- cubic strontium titanate, initialized in Pm-3m symmetry: GW (G₀W₀@PBE) calculated direct band gap 3.664 eV [experiment: smallest direct gap 3.77 eV (cubic perovskite, single crystal, 300 K, spectroscopic ellipsometry)]
- GaAlNP (P3m1), -3% uniaxial deformation along [112̄0]: DFT-PBEsol energy relative to the unstrained structure 5.682 meV per atom, σ (uniaxial, tension positive) -4.083 GPa
- Rb2CaH4 (I4/mmm), -3% biaxial strain in the (110) plane: DFT-r2SCAN (remark: without LO-TO splitting) ω_max(Γ) 1209 cm^-1
- VCo₂NiSi₂ (P2₁/m), -1% uniaxial deformation along [001]: DFT-PBEsol longest Co–neighbour distance in the first coordination sphere 2.744 Å, mean ε_trans 0.391 %
- Pb₃HfTiO₇ (I4mm): DFT-r2SCAN reciprocal of the direction-averaged inverse hole effective mass 0.677 m_e
- zinc-blende aluminum nitride, at 3 GPa: DFT-r2SCAN average volume per atom 10.3 Å³/atom [experiment: AlN (P63mc) at ambient pressure: volume 10.43 Å³/atom (diffraction)]
- IrCuAl₄ (P4/mmm): DFT-PBE average volume per atom 17.1 Å³/atom
- Pt₂AuAg (P2/m), -0.75% (001) biaxial strain: PET-OMat-S (machine-learned potential) average volume per atom 16.4 Å³/atom
- Ru₂RhNiAl₄ (R3̄m): PET-OMat-S (machine-learned potential) bulk modulus 186 GPa
- Co₂Pt₃Si₁₀ (I4/mmm): DFT-r2SCAN ΔEf -0.44 eV atom⁻¹
- Na₂Zn₂O₃ (P4₃2₁2), +1% (100) biaxial strain: DFT (LDA) calculated bandgap energy 1.17 eV
- Pt₃S₂Se₄ (C2/m), -2.4% (001) biaxial strain: PBE+D3(BJ) wavenumber of the lowest-lying optical phonon at the Brillouin zone centre (negative if imaginary) 91.07 cm^-1
- rock-salt titanium carbide: DFT-PBEsol average volume per atom 9.9 Å³/atom [experiment: volume 10.13 Å³/atom (diffraction)]
- LiHNb2O6 (R3), at 1.5 GPa: WC (remark: doubtful: the k-points may have missed a band edge, or a crossing of bands) electron effective mass 1.74 m_e
- NaLi₅Sb₂ (P3m1): DFT-r2SCAN average volume per atom 21.4 Å³/atom
- Hf₂MoN₃ (P3̄m1), in the Ti₂MoN₃ lattice: DFT-PBE density of states N(E) averaged over approximately EF ± 0.2 eV 0.372 states/eV per atom